{"compound": "HgMgS3Zn(11-20) slab", "space_group": "P3m1", "system": "film 6.0 angstroms in thickness", "method": "HSE06@PBE", "calculated minimum direct energy gap [eV]": 2.991}
{"compound": "InAlO3", "space_group": "P63/mmc", "system": "(10-10) surface, 8.5 Å film", "method": "DFT (PBEsol)", "calculated minimum direct energy gap [eV]": 1.588}
{"compound": "InGaP2", "space_group": "Pmn21", "system": "(100) surface, 8.0 Å film", "measured": "bulk Ga0.5In0.5P (alloy, F-43m): band gap 1.9 eV (298 K, direct, random alloy (disordered Ga/In))", "method": "DFT (PBE)", "calculated minimum direct energy gap [eV]": 1.900}
{"compound": "wurtzite HgTe(11-20) slab", "system": "film 6.9 angstroms in thickness", "measured": "bulk HgTe (F-43m): band gap 0 eV (a semimetal, at an unstated temperature)", "method": "HSE06 hybrid DFT", "calculated minimum direct energy gap [eV]": 1.800}
{"compound": "hexagonal CdS(10-10) slab", "system": "film 10.7 angstroms in thickness", "measured": "bulk CdS (wurtzite, P63mc): band gap 2.45 eV (direct)", "method": "DFT-LDA", "calculated minimum direct energy gap [eV]": 1.314}
{"compound": "hexagonal GeO2(0001) slab", "system": "film 5.6 angstroms in thickness", "measured": "bulk GeO2 (hexagonal, quartz type, P3121): band gap 6.6 eV", "method": "DFT (PBE)", "calculated minimum direct energy gap [eV]": 2.339}
{"compound": "3R-CuGaO2(11-20) slab", "system": "film 5.9 angstroms in thickness", "measured": "bulk CuGaO2 (Pna21): band gap 1.47 eV (powder, diffuse reflectance absorption edge)", "method": "B3LYP+D3(BJ)", "calculated minimum direct energy gap [eV]": 2.487}
{"compound": "wurtzite AlP", "space_group": "P63mc", "system": "(10-10) surface, 16.8 Å film", "measured": "bulk AlP (zincblende, F-43m): smallest direct gap 3.63 eV (4 K, optical)", "method": "AM05", "calculated minimum direct energy gap [eV]": 1.856}